Simulation summary

| formula | space group | system | theory | result | observed |
|---|---|---|---|---|---|
| monoclinic Lu2O3 | C2/m | - | r²SCAN | shear modulus 77 GPa; Young's modulus 202 GPa | Lu2O3 (Ia-3): Young's modulus 204 GPa (powder, sonic resonance); Lu2O3 (Mn2O3 type, Ia-3): shear modulus 69.31 GPa (polycrystal, 293 K, 96% dense, resonance) |
| tetragonal praseodymium aluminate (PrAlO3) | I4/mcm | (112) surface | r²SCAN | surface energy 1.76 J/m² | - |
| CsK2SnBS5 | C2/c | - | r²SCAN+rVV10 | shear modulus 10 GPa; Young's modulus 26 GPa | - |
| orthorhombic AlMg2 | Fddd | - | r²SCAN | volume 21.2 Å³ per atom | - |